First-principles data

When filled skutterudite PrRu4P12 is calculated with rVV10, the cell volume per atom is 16.1 Å³ per atom.

We ran r²SCANh on orthorhombic CaZrO3 (Pnma) and found that its E$_{form}$ is -3.62 eV/atom. Experiment gives CaZrO3 (Pnma) a formation enthalpy of -1766.9 kJ/mol (298 K).

When Pb$_{3}$Bi(PO$_{4}$)$_{3}$ (Cc) is calculated with BEEF-vdW, the E$_{form}$ is -1.93 eV/atom.

When CuMnO2 (C2/m) is calculated with LAK, the calculated E$_{g}$^dir is 1.23 eV.

We ran PBE0 on Ti$_{2}$Ga (P6$_{3}$/mmc) and found that its cell volume per atom is 16.2 Å³ per atom. As measured, it has a volume of 16.15 Å³/atom (diffraction).

We ran r²SCAN with independent particles and HSE06's gap, where absorption reaches 1 per μm on La$_{2}$MgTiO$_{6}$ (P2$_{1}$/c) (using the r²SCAN-relaxed structure) and found that its calculated optical gap E$_{opt}$ is 5.09 eV.

When In2BP3O12 (P63/m) is calculated with LAK, the cell volume per atom is 12.7 Å³ per atom. Measurements on it find a volume of 12.42 Å³/atom (293 K, diffraction).

When cubic double perovskite Ba$_{2}$ZnWO$_{6}$ (using the r²SCAN-relaxed structure) is calculated with G0W0@PBE, the calculated band-gap energy is 4.63 eV.

When B6O (R-3m) is calculated with optB88-vdW, the G (polycrystalline average) is 208 GPa, the effective isotropic Young modulus Y is 477 GPa, the aggregate Poisson's ratio is 0.150, the elastic stiffness coefficient c$_{11}$ is 584 GPa, the elastic stiffness coefficient c$_{12}$ is 121 GPa and the elastic stiffness coefficient c$_{13}$ is 50.3 GPa. In experiments on it, the shear modulus is 203 GPa (ceramic, 298 K, with <1% boron, extrapolated to zero porosity) and the Young's modulus is 459 GPa (ceramic, 298 K, with <1% B2O3, extrapolated to zero porosity).

When B1 PbS (at the r2SCAN+rVV10 geometry) is calculated with r²SCAN+rVV10 with independent particles and HSE06's gap, the high-frequency relative permittivity is 13.7. Experiment gives it an electronic permittivity of 17 (298 K).

We ran LAK on rock-salt AgF (Fm-3m) and found that its lattice parameter a is 4.995 Å. When it is measured, a = 4.92 Å (cF8).

When V5Ge3 (I4/mcm) is calculated with DFT-PBE, the cell volume per atom is 13.9 Å³ per atom. Measurements on V5Ge3 (P63/mcm) find a volume of 14.23 Å³/atom (diffraction).

We ran DFT-PBEsol on ZnS2 (Pa-3) and found that its lattice parameter a is 5.889 Å. As measured, it has a = 5.954 Å.

We ran PBE0 on chalcopyrite AgAlSe2 (I-42d) and found that its cell volume per atom is 24.8 Å³ per atom. When it is measured, the volume is 23.83 Å³/atom (diffraction).

We ran r²SCAN+D4, Reuss's bound, as under hydrostatic pressure on BiMn2O5 (Pbam) and found that its K$_{0}$ is 145 GPa. In experiments on it, the bulk modulus is 138 GPa (synchrotron powder XRD in diamond anvil cell).

We ran B3LYP on antiferroelectric KCN and found that its cell volume per atom is 23.7 Å³ per atom.